Crystal  Symmetry  Theory  Remark  Calculated VBM–CBM gap [eV]  measured
Hg3GeO4  P1  r²SCANh  -  3.1  -
HoNiC2  Amm2  r2SCAN  4f levels left out  0.0  -
Mg4TeSe2S  Pmn2_1  HSE06  -  3.6  -
Bi2Te3 (bismuth(III) telluride)  R-3m  HSE06+D3  -  0.6  band gap = 0.13 eV (rhombohedral tetradymite, earlier experiments)
BiTiNbO6  Pna2_1  HSE06  -  3.7  -
Ba2V3O8(OH)  P2_1/m  r²SCAN+U  -  1.6  -
gittinsite (CaZrSi2O7)  -  r²SCAN+rVV10  -  5.4  -
tellurantimony (antimony tritelluride)  -  HSE06  -  0.3  band gap = 0.3 eV (tetradymite, 298 K)
Ca3ZnO4  P4/mmm  DD-r²SCANH with spin-orbit coupling  -  5.2  -
MgGaF5  C2/c  r²SCAN0  -  9.7  -
Ca3Al2O6  R-3  HSE06  -  5.2  -
GeV2O7  Pa-3  r2SCAN  -  2.8  -
Pd5CuIn2  Pbam  revTPSS  -  0.0  -
Nb2Se9  P-1  r²SCAN+rVV10  -  0.9  -
Cs2ZnSnTe4  I-42m  HSE06  -  1.7  -
Ag2HgGeSe4  I-42m  HSE06  -  0.5  -
Cu3VTe2Se2  Cmm2  HSE06  -  1.2  -
Zn3Al2Te6  R3  TASK  -  2.8  -
Ba2BiIrO6  R-3  r2SCAN  -  0.1  -
RaZr6O13  P-1  r²SCANh  -  5.3  -
PtSe2 (platinum diselenide)  P-3m1  HSE06  -  0.8  PtSe2 (1T, P-3m1): band gap = 0.62 eV (film, bilayer, scanning tunneling spectroscopy)
MgO (magnesia)  Fm-3m  HSE06  -  6.5  band gap = 8.0 eV (NaCl type)
CaIn7  Fm-3m  r²SCAN+rVV10  -  0.0  -
LaGeBO5 (lanthanum borogermanate)  P3_1  an optimally tuned hybrid with spin-orbit coupling  -  7.2  -